DFT results

hexagonal RhPd in P-6m2, on the lattice of PtPd
functional: HSE12
spin polarisation near the Fermi level: -68.75 %
largest spin moment on one atom: 1.637 μB

orthorhombic SrPb4S5 in Immm
functional: DFT-r2SCAN
density: 6.651 g/cm³
mean distance to the nearest neighbour: 2.991 Å
lattice constant a: 4.237 Å
lattice constant b: 5.987 Å
lattice constant c: 21.20 Å
mean distance from S to its 6 nearest neighbours: 2.996 Å

beta-cristobalite SiO2 in I-42d
functional: rSCAN
calculated band gap: 6.50 eV
observed: SiO2 (phase not stated): band gap = 9.0 eV (indirect)

tetragonal ZrZnIn2 in P4/mmm, at 1.5 GPa
functional: MS-PBEl
volume: 19.7 Å³ per atom

orthorhombic CoPdCu in Imm2
functional: EAM (force field)
volume: 12.7 Å³ per atom

Cs6AgAuO2 in P-6m2
functional: SevenNet-0 (machine-learned potential)
remark: without LO-TO splitting
highest zone-center phonon: 286 cm⁻¹

YCo2SiP in I4mm
functional: r2SCAN+rVV10
density of states within about 0.2 eV of the Fermi level: 0.420 states/eV per atom
spin polarisation near the Fermi level: 17.54 %
largest spin moment on one atom: 0.719 μB

cubic Fr2KYI6 in Fm-3m
functional: HISS
calculated band gap: 4.77 eV

tetragonal MoSiSb in I4mm
functional: DFT-r2SCAN
calculated band gap: 0.00 eV

monoclinic SrZn2Cl2F4 in Cm
functional: DFT-PBEsol
volume: 17.0 Å³ per atom

tetragonal CGe2Si5 in I-42m, +2.25% shear strain between [110] and [001]
functional: DFT (LDA)
energy relative to the unstrained cell: 2.579 meV/atom
shear stress: 2.144 GPa

rocksaline MgMoN2
functional: DFT-PBEsol
static dielectric constant: 15.4

rhombohedral InAl3N3As in R3m, +1.5% biaxial strain in the (0001) plane, other dimensions held
functional: HSE12s+SOC
density of states within about 0.2 eV of the Fermi level: 0.076 states/eV per atom
energy relative to the unstrained cell: 6.346 meV/atom
mean in-plane stress, positive in tension: 4.487 GPa

tetragonal Cd2PtAg in P4/mmm
functional: DFT-r2SCAN
resistivity times mean free path, ρλ (along c): 9.687 10⁻¹⁶ Ω m²

rhombohedral YZr3Al8 in R3m
functional: optB88-vdW
volume: 18.6 Å³ per atom

3R-MoS2 in R3m, +2% uniaxial strain along [0001]
functional: rev-vdW-DF2
remark: without LO-TO splitting
highest zone-center phonon: 457 cm⁻¹
observed: unstrained MoS2 (P63/mmc): highest zone-centre phonon = 470 cm⁻¹ (300 K, infrared reflectivity)

Cu2InGaSe2S2 in Fmm2
functional: DFT-HSE06
formation energy: -0.64 eV per atom

orthorhombic IrPt3 in Pmmm
functional: DFT-r2SCAN
electron-phonon coupling constant λ: 0.638
electrons' mean free path at 300 K: 3.562 nm

cubic Ca2PdAu in Fm-3m, -1% biaxial strain in the (110) plane
functional: DFT-PBEsol
density of states within about 0.2 eV of the Fermi level: 0.468 states/eV per atom
mean Fermi velocity: 6.840 10⁵ m/s
energy relative to the unstrained cell: 1.435 meV/atom
mean in-plane stress, positive in tension: -1.051 GPa

rhombohedral Pb4SnS4Se in R-3m, +2% biaxial strain in the (0001) plane
functional: PET-MAD-S 1.6 (machine-learned potential)
energy relative to the unstrained cell: 4.687 meV/atom
mean in-plane stress, positive in tension: 1.399 GPa

L21 Fe2GaV, -0.75% biaxial strain in the (001) plane
functional: PET-MAD-S 1.6 (machine-learned potential)
remark: without LO-TO splitting
highest zone-center phonon: 318 cm⁻¹

rhombohedral Mg2YSbO6 in R-3, on the lattice of Mg2BiSbO6
functional: EV93
mean electronic relative permittivity: 3.405
long-wavelength refractive index (mean over directions): 1.845
birefringence (extraordinary less ordinary index): 0.029

cubic BaCaAgBi in F-43m
functional: r2SCAN+D3(BJ)
remark: doubtful: the gap is so narrow that the bands may be crossed or inverted
calculated band gap: 0.14 eV

monoclinic AgBa2Br5 in C2/c, on the lattice of AgPb2Br5
functional: M06-SX
calculated smallest direct gap: 4.003 eV